Computed values

B19 VPt, +1.5% uniaxial strain along [001] by PET-OMAD-S (machine-learned potential) → lowest zone-center optical phonon frequency (negative if imaginary) 94.17 cm⁻¹
BaCu2 (P6/mmm) by PET-OMat-S (machine-learned potential) → elastic constant C44 21.29 GPa, isotropic Poisson ratio (VRH) 0.314, longitudinal acoustic velocity (polycrystalline average) 3.319 km/s, polycrystalline shear wave velocity 1.727 km/s, elastic Debye temperature θD 197.4 K
LiZn2ScSe4 (I-42m), at 0.5 GPa by PBEsol0 → calculated smallest valence-to-conduction band gap at the same k-point 3.942 eV
Ca2CuO2Br (R-3m), on the lattice of Ca2CuO2Cl by HSE06 → calculated bandgap 4.3 eV
Sr2Bi3 (Immm), on the lattice of Ba2Bi3 by r2SCAN → lowest zone-center optical phonon frequency (negative if imaginary) 45.82 cm⁻¹
Ir4P4Te3S (R3), +3% biaxial strain in the (0001) plane by HISS (remark: without LO-TO splitting) → highest Γ-point phonon frequency 427 cm⁻¹
cubic antiperovskite Ca3SnO, -0.75% biaxial strain in the (111) plane by r2SCAN → lowest zone-center optical phonon frequency (negative if imaginary) 96.36 cm⁻¹
Cs2K2Mg4SbP3 (I4mm) by evGW0@PBEsol → calculated smallest valence-to-conduction band gap at the same k-point 2.024 eV
WZnAl2 (I-4m2) by r2SCAN → unit-cell parameter a 3.703 Å, lattice parameter c 8.457 Å, D_calc 8.684 g/cm³, mean nearest-neighbour (NN) spacing 2.618 Å, minimum first-shell distance around W 2.618 Å, maximum distance from W to its first-shell neighbors 2.810 Å
AgMnAlTe3 (Cm) by PBEsol (remark: not the ground state) → VRH shear modulus G 13.78 GPa, Young's modulus (Voigt–Reuss–Hill average) 37.70 GPa, maximum site-projected spin moment 4.263 μ_B, isotropic Poisson ratio (VRH) 0.367, longitudinal acoustic velocity (polycrystalline average) 3.524 km/s, polycrystalline shear wave velocity 1.613 km/s
TiRuSi2 (Pmn2_1) by PBEsol → density of states within about 0.2 eV of the Fermi energy 0.620 states/eV per atom
K3Ag3Sb2 (R-3m) by r2SCAN → D_calc 4.569 g/cm³, mean nearest-neighbour (NN) spacing 3.082 Å, unit-cell parameter a 6.149 Å, lattice parameter c 22.79 Å, average distance from the K site to its first coordination shell 3.847 Å
Al4NP3 (Amm2) by HSE12 → calculated smallest valence-to-conduction band gap at the same k-point 0.716 eV
AgInS2 (P3m1) by PBEsol → cell volume per atom 21 Å³ per atom; vs measured: AgInS2 (R-3m): volume = 19.76 Å³/atom (diffraction)
Mg2ZrO4 (Imma) by HISS+SOC → calculated bandgap 6.4 eV
silica (SiO2) (P6_322), +3.38% shear strain between [11-20] and [1-100] by PBEsol (remark: doubtful: the cells may differ in a second way, such as a distortion that only some of them made, so their differences needn't come from the stated change) → one-third of the trace of the high-frequency dielectric tensor 2.184; vs measured: unstrained SiO2 (amorphous): electronic permittivity = 2.1